First-principles data

Crystal & Symmetry & Case & measured & Theory & Remark & Result \\
\hline
Co$_{8}$Al(001) surface & No. 139 & 3.5 Å thick film & - & PBEsol+DMFT & - & largest lasting moment of a d shell in the paramagnet 1.393 μB; largest instantaneous moment of a d shell 1.795 μB; mass enhancement of the quasiparticles 5.355 \\
Co4Al3SiGe4 & I-42m & - & - & PBEsol & - & formation energy -0.31 eV per atom \\
RuCo$_{2}$GeSi$_{2}$(110) surface & No. 99 & 4.1 Å thick film & - & r²SCAN & - & density of states within about 0.2 eV of the Fermi level 0.506 states/eV per atom; spin polarisation near the Fermi level -29.07 %; largest spin moment on one atom 1.101 μB \\
Pd$_{7}$Au$_{6}$Sn$_{3}$ & No. 123 & neutral C at an interstitial site, supercell size: 32 atoms, reference: pure elements & - & r²SCAN & doubtful: the cell's symmetry or starting geometry may have kept it from a lower structure & formation energy 4.29 eV \\
MoCo$_{3}$Ni$_{4}$ & No. 139 & - & - & SevenNet-l3i5 (machine-learned potential) & - & formation energy -0.06 eV per atom \\
Mg$_{2}$Pb$_{3}$S$_{4}$Se & No. 166 & - & - & PBEsol & - & elastic Debye temperature 264.3 K \\
CuAlF6 & R-3 & - & - & r²SCAN & - & formation energy -2.73 eV per atom \\
CuNi$_{2}$TeO$_{6}$ & No. 146 & neutral missing Ni atom (site 2 of 2), supercell size: 40 atoms, reference: pure elements & - & r²SCAN & doubtful & formation energy 2.48 eV \\
Pb2HfRuO6 & I4/m, No. 87 & (100)-oriented surface, 11.3 Å thick film & - & HSEsol & - & magnetic moment 0.20 μB per atom \\
Ta3Nb3Ga2N2 & Cm & - & - & PET-OMat-S (machine-learned potential) & - & volume 14.8 Å³ per atom \\
MnC2O6 & R-3, No. 148 & ultrathin sheet, 2L & - & PBEsol+DMFT & - & largest lasting moment of a d shell in the paramagnet 2.978 μB; largest instantaneous moment of a d shell 3.173 μB \\
CaIrGaAl(001) surface & No. 12 & 21.3 Å thick film & - & PBEsol & - & work function 3.98 eV \\
HfZrSe$_{2}$Te$_{2}$ & No. 164 & neutral Te antisite on the Se site (next to 3 Hf), supercell of 48 atoms & - & HSE06+D3(BJ) & - & density of states within about 0.4 eV of the Fermi level 0.093 states/eV per atom \\
MgIr$_{4}$(110) surface & No. 87 & 12.9 Å thick film & - & LDA & doubtful: it includes the strain energy of another functional's geometry & surface energy 3.98 J/m² \\
HfPtNiIn & - & (110) film, roughly 9 angstroms thick & - & PBEsol & - & work function 4.26 eV \\
Hf$_{3}$C$_{2}$Si & No. 194 & - & - & r²SCAN & - & density of states within about 0.4 eV of the Fermi level 0.259 states/eV per atom \\
TaW$_{3}$S$_{5}$Se$_{3}$ & No. 6 & neutral missing W atom (next to 2 S and 4 Se), supercell size: 24 atoms, reference: pure elements & - & rVV10 & - & formation energy 3.40 eV \\
CoC & Fm-3m & - & - & WC & - & density of states within about 0.4 eV of the Fermi level 0.822 states/eV per atom \\
La$_{5}$Y$_{3}$S$_{8}$ & No. 166 & neutral Y antisite on the La site (site 1 of 3), supercell size: 32 atoms, reference: pure elements & - & r²SCAN-L & doubtful: it includes the strain energy of another functional's geometry & formation energy 0.28 eV \\
In$_{2}$AlPSb$_{2}$ & No. 119 & substitutional Si impurity at the Al site, 1-in-5 replacement & - & LDA & doubtful & substitution energy 1.24 eV \\
α-PbO2-type GeO$_{2}$ & - & substitutional Co impurity at the Ge site, 1-in-8 replacement & undoped GeO2 (rutile, P42/mnm): band gap 4.68 eV & PBEsol & doubtful & calculated widest gap near the Fermi level 0.889 eV \\
Bi5SbS3Te6 & Cm & sheet, 2 layers & - & rVV10 & doubtful: the gap is so narrow that the bands may be inverted & hole mass (harmonic mean over directions) 0.390 m_e \\
InAlN2 & Pmn21 & neutral N interstitial, 32-atom cell & - & r²SCAN & - & net spin moment of the cell 1 μB; largest spin moment on one atom 0.339 μB \\
Ta$_{2}$WMoCo$_{8}$ & No. 156 & substitutional Nb impurity at the Ta site (next to 12 Co, 3 Ta and 1 W), 1-in-6 replacement & - & r²SCAN & - & substitution energy 0.09 eV \\
Cs$_{2}$KTiF$_{6}$ & No. 225 & neutral missing Cs atom, supercell of 30 atoms & - & HSE06 & - & net spin moment of the cell 2 μB; largest spin moment on one atom 0.672 μB \\
Mo$_{2}$CoB$_{2}$ & - & (100) film, roughly 11 Å in thickness, outermost Co sites occupied by Rh & - & PBEsol & - & work function 4.60 eV \\
IrB & No. 62 & - & - & HSE06 & doubtful: it includes the strain energy of another functional's geometry & formation energy -0.33 eV per atom \\
SrMgAg(100) surface & No. 129 & 11.3 Å thick film & - & PBEsol & - & work function 3.13 eV \\
Al$_{2}$S$_{2}$Se & No. 12 & - & - & SevenNet-l3i5+D3(BJ) (machine-learned potential) & - & bulk modulus 32 GPa \\
PdCuIn$_{4}$ & No. 123 & - & - & HSE06 & - & volume 21.6 Å³ per atom \\
In$_{3}$GaAs$_{4}$ & No. 156 & - & In0.75Ga0.25As (alloy, F-43m): band gap 0.57 eV (12 K, band-to-band photoluminescence peak) & HSE06 & - & calculated band gap 0.35 eV \\
Ag$_{5}$Se(10$\bar{1}$0) surface & No. 189 & 13.1 Å thick film & - & r²SCAN & - & calculated band gap 0.00 eV \\